sodium manganese dioxide (Pnma, orthorhombic)
functional: r2SCAN+U+rVV10
volume: 11 Å³/atom
observed: NaMnO2 (C2/m): volume = 10.70 Å³/atom (diffraction)

Ca₄Ni₂RuC₅ (C2/m, monoclinic)
functional: r²SCAN
volume: 16 Å³/atom

V2MnFe (Fm-3m)
functional: r²SCAN
volume: 13 Å³/atom

LiBeSb (F-43m, cubic)
functional: r²SCAN
volume: 18 Å³/atom
observed: LiBeSb (P63mc): volume = 16.78 Å³/atom (diffraction)

TaWSe₄ (Pm, monoclinic)
functional: r2SCAN+rVV10
volume: 21 Å³/atom

TiCoB3 (Cmcm)
functional: r²SCAN
volume: 8 Å³/atom

LiNiF₃ (Pnma, orthorhombic)
functional: LDA
volume: 9 Å³/atom

Li2Sc3Pd3 (P4mm)
functional: GGA-PBE
volume: 18 Å³/atom

silver(I) selenide (Cmcm, orthorhombic)
functional: r²SCAN
volume: 19 Å³/atom
observed: Ag2Se (P212121): volume = 19.80 Å³/atom (diffraction)

LaCI (C2/m, monoclinic)
functional: r2SCAN+rVV10
volume: 28 Å³/atom

Si₅Te₈I₂Br₂ (P1, triclinic)
functional: r2SCAN+D4
volume: 37 Å³/atom

Ag₂TiSe₃ (Cmc2₁, orthorhombic)
functional: r2SCAN+rVV10
volume: 24 Å³/atom

TlSrF₃ (P4/nmm, tetragonal)
functional: r²SCAN
volume: 19 Å³/atom

K₃OsNb₂O₉ (P-3m1, trigonal)
functional: r²SCAN
volume: 12 Å³/atom

IrTeI (P4₂/mmc, tetragonal)
functional: r2SCAN+rVV10
volume: 29 Å³/atom

BiOF (I4/m)
functional: HSE
volume: 22 Å³/atom
observed: BiOF (P4/nmm): volume = 14.66 Å³/atom (diffraction)